Calculated properties

According to PBE+D3(BJ), HfReS2Se2 (P3m1) (+3% biaxial strain in the (0001) plane, other dimensions held) has an electronic DOS in a window of about ±0.2 eV centered on the Fermi energy of 0.501 states/eV per atom, an energy relative to the unstrained structure of 23.46 meV per atom and a ⟨σ_∥⟩ (tension positive) of 5.983 GPa. According to PET-OMat-S (machine-learned potential), MnFe2 (P-3m1) (-1.5% biaxial strain in the (0001) plane) has a cell volume per atom of 10.5 Å³ per atom. At the DFT (PBE) level, Cs2FBr (R-3m) (on the lattice of Cs2FCl) (remark: without LO-TO splitting) shows an ω_max(Γ) of 150 1/cm. According to HSE06@PBE, PbCaZr2O6 (P4/mmm) has a calculated lowest direct bandgap of 4.557 eV. According to DFT (PBE), NiAg2In (P3m1) (at 4 GPa) has an electronic DOS in a window of about ±0.2 eV centered on the Fermi energy of 0.515 states/eV per atom and a Fermi velocity averaged over the Fermi surface of 5.602 10⁵ m/s. According to PBE0@PBE, elpasolite Cs2NaBiF6 (Fm-3m) has a calculated E_g of 7.22 eV. At the DFT (PBEsol) level, Mg2Ni (I4/mcm) (at 20 GPa) shows a cell volume per atom of 13.8 Å³ per atom. As measured, Mg2Ni (P6222) at ambient pressure has a volume of 17.25 Å³/atom (diffraction). At the PET-OMat-S (machine-learned potential) level, ordered GaP0.625As0.375 (Pm) (+1% biaxial strain in the (100) plane) shows an energy relative to the unstrained structure of 2.084 meV per atom and a ⟨σ_∥⟩ (tension positive) of 1.485 GPa. According to PBE0@PBE, LuAlO3 (lutetium orthoaluminate) (R3m) (-3% biaxial strain in the (0001) plane) has a calculated lowest direct bandgap of 6.478 eV. At the MACE-MPA-0 (machine-learned potential) level, MoNi2Sn (Fm-3m) (+1.5% biaxial strain in the (001) plane) shows a cell volume per atom of 14.2 Å³ per atom. According to DFT (PBEsol), Cu2CoSnSe4 (copper cobalt tin selenide) (Fmm2) (at 4.5 GPa) has a unit-cell parameter a of 7.781 Å, a cell length b of 7.840 Å, a lattice parameter c of 10.80 Å, a mass per unit volume of 6.256 g/cm^3, an average nearest-neighbor distance of 2.325 Å and a shortest Sn–neighbor distance in the first coordination shell of 2.592 Å. When Cu2CoSnSe4 (tetragonal, I-42m) at ambient pressure is measured, the density is 5.66 g/cm³ (X-ray density). According to DFT (PBE), PtNiAl2 (Pmn2_1) (-4.5% uniaxial strain along [010]) has a unit-cell parameter a of 4.208 Å, a cell length b of 4.984 Å, a lattice parameter c of 5.242 Å, a mass per unit volume of 9.297 g/cm^3, an average nearest-neighbor distance of 2.524 Å and a shortest Al–neighbor distance in the first coordination shell of 2.490 Å.